How well do first-principles methods describe C4O4N4Cl2 (P21/c)?

### Volume
| source | value | notes |
|---|---|---|
| r2SCAN+rVV10 | 13.66 Å³/atom | calculated |
| experiment | 13.96 Å³/atom | 150 K, diffraction |